{"formula": "Ga2Nb4O13", "sg": "C2/m, No. 12", "xc": "r2SCAN meta-GGA", "shear modulus [GPa]": 66, "Young's modulus [GPa]": 178}
{"formula": "Cd2InAsS2", "sg": "Cmc21", "xc": "HSE06 hybrid DFT", "formation energy [eV per atom]": -0.6}
{"formula": "PbAl2O4", "sg": "Ama2, No. 40", "case": "temperature: 300", "xc": "Boltzmann equation in PET-MAD, on a structure that the potential relaxed and DFT didn't", "share of the lattice thermal conductivity that is tunnelling between modes at 300 K by the Boltzmann equation in a learned potential [%]": 15.26, "share of the heat-carrying phonons' scattering that is by four-phonon collisions at 300 K by the Boltzmann equation in a learned potential [%]": 17.9, "free path beyond which half of the heat is carried at 300 K by the Boltzmann equation in a learned potential [nm]": 2.9, "lattice thermal conductivity along a at 300 K by the Boltzmann equation in a learned potential [W/(m K)]": 1.99, "lattice thermal conductivity along b at 300 K by the Boltzmann equation in a learned potential [W/(m K)]": 3.13, "lattice thermal conductivity along c at 300 K by the Boltzmann equation in a learned potential [W/(m K)]": 2.04}
{"formula": "Ti3Ru2OsP3", "sg": "Pnma, No. 62", "xc": "r2SCAN+rVV10", "bulk modulus [GPa]": 244}
{"formula": "MgSi16O32", "sg": "P2/m, No. 10", "xc": "r2SCAN meta-GGA", "bulk modulus [GPa]": 20}
{"formula": "Sc3CN", "sg": "P3m1, No. 156", "xc": "r2SCAN meta-GGA", "bulk modulus [GPa]": 112}
{"formula": "Ca3Hf5N8", "sg": "R-3m, No. 166", "xc": "r2SCAN meta-GGA", "density [g/cm³]": 9.37, "energy above competing phases [meV/atom]": 19, "cohesive energy [eV/atom]": 6.60, "states at Fermi level [per eV per atom]": 0.13}
{"formula": "BaSn2Bi2", "sg": "R-3m", "case": "(0001) surface", "xc": "r2SCAN meta-GGA", "surface energy [J/m²]": 0.2}
{"formula": "AgAuInGaTe3Se", "sg": "P1, No. 1", "case": "temperature: 900, bands: hse06, carriers: holes, doping: 19", "xc": "phonons at Γ and the response to a field (r2SCAN)", "static permittivity, as AMSET was given it": 13.6, "polar phonon's effective energy [meV]": 16}
{"formula": "WC-type MoP", "expt.": "volume 14.35 Å³/atom (diffraction)", "xc": "r2SCAN+D4", "volume [Å³ per atom]": 14}
{"formula": "Be3TeO6", "sg": "R-3, No. 148", "xc": "DD-r2SCANH with spin-orbit coupling", "excess of the least direct gap over the band gap by DD-r2SCANH [eV]": 0.12}
{"formula": "LaNiO2(O2)", "sg": "P-1, No. 2", "xc": "r2SCAN+U", "bulk modulus [GPa]": 111}
{"formula": "La2YTa2SbO12", "sg": "C2/c", "xc": "HSEsol", "calculated band gap [eV]": 5.1}
{"formula": "PbSnPoTe", "sg": "R3m, No. 160", "xc": "r2SCAN+rVV10", "density [g/cm³]": 8.04, "energy above competing phases [meV/atom]": 13, "cohesive energy [eV/atom]": 3.18}
{"formula": "AlGeSe3", "sg": "R-3, No. 148", "case": "carriers: electrons", "xc": "PBEsol, with the gap widened to HSE06's", "electronic permittivity with the gap widened to HSE06's": 8.2, "static permittivity with the gap widened to HSE06's": 12.4}
{"formula": "Y6Ga2O", "sg": "P21/c", "xc": "r2SCAN meta-GGA", "volume [Å³ per atom]": 25}
{"formula": "BaTlBi", "sg": "F-43m, No. 216", "xc": "r2SCAN+rVV10", "magnetic moment [μB per atom]": 0.0}
{"formula": "Mg3ZnS4", "sg": "P3m1, No. 156", "xc": "HSE06 hybrid DFT", "calculated least direct gap [eV]": 3.89, "density [g/cm³]": 2.51, "energy above competing phases [meV/atom]": 20}
{"formula": "Cs5KTi2O7", "sg": "Pc, No. 7", "xc": "HSE06 hybrid DFT", "calculated least direct gap [eV]": 4.92, "calculated band gap with spin-orbit coupling [eV]": 4.92}
{"formula": "Sr3FeVReO9", "sg": "P4mm, No. 99", "xc": "r2SCAN meta-GGA", "volume [Å³ per atom]": 12}
{"formula": "FeRh3Be16Al4", "sg": "P-43m, No. 215", "xc": "r2SCAN meta-GGA", "phonon-limited resistivity at 300 K [μΩ cm]": 24}
{"formula": "Ba2La2Nd2Mg3HfTa2O18", "sg": "P2_1/c, No. 14", "xc": "r2SCAN meta-GGA", "shear modulus [GPa]": 80, "Young's modulus [GPa]": 204}
{"formula": "Mg2Ti3C2O3", "sg": "R-3m, No. 166", "xc": "r2SCAN meta-GGA", "density [g/cm³]": 4.43, "cohesive energy [eV/atom]": 6.24, "states at Fermi level [per eV per atom]": 0.213}
{"formula": "LaSm2Th4N7", "sg": "R-3m, No. 166", "xc": "r2SCAN meta-GGA", "remark": "4f moments left out", "magnetic moment [μB per atom]": 0.0}